DFT results

HSE06 predicts that AgAlSe₂ (silver aluminum selenide) (space group P4̄m2) has a theoretical bandgap energy of 1.8 eV. Measurements on AgAlSe2 (chalcopyrite, I-42d) find a band gap of 2.55 eV.
r2SCAN gives ordered OsAl₀.₅In₀.₅O₄ (space group P1̄) (remark: doubtful) a polycrystalline transverse sound velocity of 3.519 km s⁻¹ and a Debye temperature ΘD from the average sound velocity of 529.7 K.
PBEsol+D3(BJ) predicts that Cu₂Bi₂O₂SSe (space group P4mm) (under uniaxial strain of +2.4% in the [001] direction) has a theoretical min. direct gap of 0.798 eV. Experiment gives unstrained BiCuOS0.5Se0.5 (alloy, P4/nmm) a band gap of 0.89 eV (infrared diffuse reflectance).
r2SCAN gives Li₂ZnF₄ (space group I4/mmm) a mean atomic volume of 12 Å3/atom.
mBEEF predicts that YCuTl₅ (space group P4/mmm) has an electronic density of states near the Fermi level (within about 0.2 eV) of 0.473 states/eV per atom.
PBEsol+DMFT gives TaRu3 (space group Pm-3m) a largest paramagnetic-state d-shell local moment at long times of 0.139 Bohr magnetons, a maximum equal-time d-shell moment of 1.548 Bohr magnetons and a quasiparticle mass enhancement factor m*/mb of 1.194.
PET-MAD-S 1.6 (machine-learned potential) gives Ag₂CuIn (space group F4̄3m) (remark: without LO-TO splitting) a highest-frequency Γ mode without LO–TO splitting of 155 1/cm.
PBEsol predicts that AlB4N3P2 (space group Imm2) has a hole conductivity effective mass (directional harmonic mean) of 0.396 m_0, a GH of 121.3 GPa, an E_Hill of 303.7 GPa, a Poisson's ratio (Hill) of 0.252 and a longitudinal sound speed in the polycrystalline material of 10.80 km s⁻¹.